CuBr2 (C2/m): theory against experiment

Curie-Weiss temperature. Experiment gives -246 K (monoclinic). Calculations give -95 K with r²SCAN+U+rVV10.

Formation energy. Measurements give -141.9 kJ/mol, or -0.4902 eV/atom (formation enthalpy, 298 K), -141.8 kJ/mol, or -0.4899 eV/atom (formation enthalpy, 298.15 K), -139 kJ/mol, or -0.48 eV/atom (formation enthalpy, 298 K) and -34 kcal/mol, or -0.491 eV/atom (formation enthalpy, 298 K). Calculations give -0.453 eV/atom with r²SCAN+U+rVV10, -0.442 eV/atom with DFT (r2SCAN), -0.401 eV/atom with HSE06+D3, -0.451 eV/atom with PBE+D3(BJ), -0.423 eV/atom with r²SCAN+rVV10, -0.511 eV/atom with rev-vdW-DF2, -0.622 eV/atom with DFT (LDA) and -0.421 eV/atom with r²SCAN+D4.

Volume. Measurements give 25.58 Å³/atom (293 K, diffraction). Calculations give 24.6 Å³/atom with r²SCAN+D3(BJ), 24.47 Å³/atom with HSE06+D3, 25.51 Å³/atom with r²SCAN+D4, 22.94 Å³/atom with DFT (LDA), 24.88 Å³/atom with rev-vdW-DF2, 27.27 Å³/atom with DFT (r2SCAN), 24.47 Å³/atom with PBE+D3(BJ), 25.07 Å³/atom with r²SCAN+rVV10 and 25.02 Å³/atom with r²SCAN+U+rVV10.